formula	space group	theory	remark	calculated VBM–CBM gap [eV]	measured
magnesium thioaluminate	P-3m1	HSE06	-	3.0	MgAl2S4 (Pnma): band gap = 4.14 eV (single crystal, 300 K, optical energy gap)
PaYO4	I4_1/amd	HSE06	-	4.5	-
UO2(C3H12N2)(SO4)2·H2O	P2/c	HSE06	-	4.4	-
SnAuCsS3	P4/mcc	HSE06	-	3.0	-
AlCd2AgSe4	I-42m	HSE06	-	1.9	-
HfZnN2	P3m1	evGW0	-	3.5	-
GaTcSi	I4mm	HSE06	-	1.0	-
WMg3N4	Pmn2_1	HSE06	-	4.9	-
Be16Hg16OTe31	C2	HSEsol	-	1.8	-
chalcopyrite zinc germanium arsenide	-	r²SCAN+rVV10	-	0.7	band gap = 1.16 eV (thermal gap, extrapolated to 0 K, conductivity)
ordered Ta0.5Nb0.5O2	C2/m	HSE06	-	0.6	-
ordered Sb2Te1.5Se1.5	Cm	HSE06	-	0.3	Sb2Te1.5Se1.5 (alloy): optical gap = 0.09 eV (optical properties)
TlIn3S5	C2/m	HSE06	-	2.6	-
AgO	P21/c	HSE06	-	1.1	band gap = 1.1 eV (upper end of a quoted experimental range)
RbKO	R-3m	DD-r²SCANH with spin-orbit coupling	-	4.3	-
SnBeAg2SeS3	Cm	r²SCAN+rVV10	-	0.6	-
Al2ZnGeN4	Pmn2_1	HSE06	-	4.5	-
MoSb2O6	P-1	HSE06	-	2.4	-
PbCaBa	Pnma	HSE06	-	0.6	-
InS	P63/mmc	HSE06	-	1.6	InS (β, orthorhombic, Pnnm): band gap = 2.07 eV (indirect)
AlIrV6	Pm-3	r2SCAN	-	0.0	-
Ga2AgAsSe2	I-4m2	r²SCANh	-	0.9	-
Hg3TeSe2	Cc	HSE06+D3	-	0.0	-
V16BiLu15O64	I-4m2	HSE06	-	4.1	-
BaLiP	P6_3/mmc	HSE06	-	1.7	-
AgIn3Sb2Te2	Cmm2	r²SCAN+rVV10	-	0.1	-
AcTiO3	Pm-3m	r2SCAN	-	0.0	-
bixbyite dysprosium oxide	-	r2SCAN	4f levels left out	4.5	band gap = 5.0 eV
DyHCl2	P6_3/mmc	HSE06	4f levels left out	5.4	-
ordered Mg0.75Zn0.25Se	P-43m	HSE06	-	3.2	-
RbCu2TaTe4	Ama2	HSE06	-	1.9	-
HgCdPCl	Pmma	HSE06	-	2.6	-